Computed values

formula  symmetry  system  method  remark  εs  measured
ordered Cd0.5Zn0.5S  No. 156  +1% uniaxial strain along [0001]  PBEsol  doubtful  9.5  -
ordered MgSe0.25Te0.75  No. 156  +0.75% biaxial strain in the (0001) plane  PBE  -  8.2  -
GaAlN2  P3m1  +3% biaxial strain in the (0001) plane  PBEsol  -  10.3  -
2H-AlCuO2  No. 194  -  PBE  -  9.6  AlCuO2 (R-3m): static permittivity 5.5 (single crystal, along c, polarized infrared reflectance)
wurtzite AlN  P63mc  -  PBE  -  8.7  static permittivity 8.8 (wurtzite)
CaCu2O2  I41/amd  -  PBE  -  45.9  -
O4SiZr  No. 3  -  PBEsol  -  6.7  O4SiZr (tetragonal, I41/amd): static permittivity 12
zinc blende SeZn  No. 216  +1% biaxial strain in the (001) plane  PBE  doubtful  11.1  unstrained SeZn (cubic, F-43m): static permittivity 9.12 (single crystal, 298 K, constant stress)
ClHLi2  No. 166  -  PBEsol  -  16.6  -
ScN  P63mc  on the lattice of InN  PBEsol  -  14.7  ScN (Fm-3m): static permittivity 29.5 (film, spectroscopic ellipsometry)
Al6As5P  No. 6  -  PBEsol  -  11.4  -
ScInN2  Fd-3m  -  PBE  -  50.8  -